* C14H24Ge2 (C2/m), at 2 GPa: r2SCAN+D3(BJ) (remark: doubtful: the cell isn't fully relaxed) mean atomic volume 8.6 Å3/atom
* PdAuIn4 (P4/mmm): PET-OMat-S (machine-learned potential) mean atomic volume 23.6 Å3/atom
* WC-type MoP, +1% (11-20) biaxial strain: hybrid DFT (HSE06) mean atomic volume 14.3 Å3/atom [experimental value: unstrained MoP (P-6m2): volume 14.35 Å³/atom (diffraction)]
* Pt3Pd5 (I-4m2): BEEF-vdW mean atomic volume 15.8 Å3/atom
* BaIn2 (P6/mmm): WC mean atomic volume 32.3 Å3/atom
* Nb2V3N5 (P-6m2): DFT-PBEsol mean atomic volume 9.3 Å3/atom
* α-cristobalite SiO2: non-SCC DFTB (tight binding) mean atomic volume 13.5 Å3/atom [experimental value: volume 14.11 Å³/atom (10 K, diffraction)]
* MnFe4PdCo2 (Pmmm): MACE-MPA-0 (machine-learned potential) mean atomic volume 12.4 Å3/atom
* C10H9BrClNO2 (P2_1), at 2 GPa: PET-OMAD-S+D3(BJ) (machine-learned potential) mean atomic volume 9.2 Å3/atom [experimental value: C10H9BrClNO2 (P21) at ambient pressure: volume 10.69 Å³/atom (110 K, diffraction)]
* ZnMgSe2 (Pmc2_1): hybrid DFT (HSE06) mean atomic volume 24.7 Å3/atom
* Ti3ZrBi2P2 (P-6m2), at 5 GPa: MACE-MPA-0 (machine-learned potential) mean atomic volume 18.8 Å3/atom
* CaSbTe3 (R-3): rev-vdW-DF2 mean atomic volume 36.1 Å3/atom
* WPt4Cu3 (I4/mmm): DFT-PBEsol mean atomic volume 13.8 Å3/atom
* BaZnBiH (P3m1): optPBE-vdW mean atomic volume 25.3 Å3/atom
* La2Ir3CuGa4 (P-4m2), +2% (110) biaxial strain: PET-OMAD-S (machine-learned potential) mean atomic volume 18.5 Å3/atom
* Ba2AgSbO6 (I4/m), +1.2% strain applied along the [001] axis: hybrid DFT (HSE06) mean atomic volume 14.6 Å3/atom
* AgGe (P6/mmm): DFT-PBEsol mean atomic volume 19.9 Å3/atom
* BeZn2SeTe2 (Imm2): DFT-PBEsol mean atomic volume 24.0 Å3/atom
* WMn4 (I4/m): DFT (r2SCAN) mean atomic volume 12.2 Å3/atom
* ZrV2C (Cmcm), -2.4% (010) biaxial strain: PET-OMat-S (machine-learned potential) mean atomic volume 12.6 Å3/atom
* CdSn3O4 (I4mm), at 4 GPa: rVV10 mean atomic volume 16.4 Å3/atom
* AuAgCl6 (P312): DFT (r2SCAN) mean atomic volume 23.6 Å3/atom
* TaCoAl5 (P4/mmm): DFT-PBEsol mean atomic volume 15.1 Å3/atom
* BaMg2La (Fm-3m): DFT (LDA) mean atomic volume 32.6 Å3/atom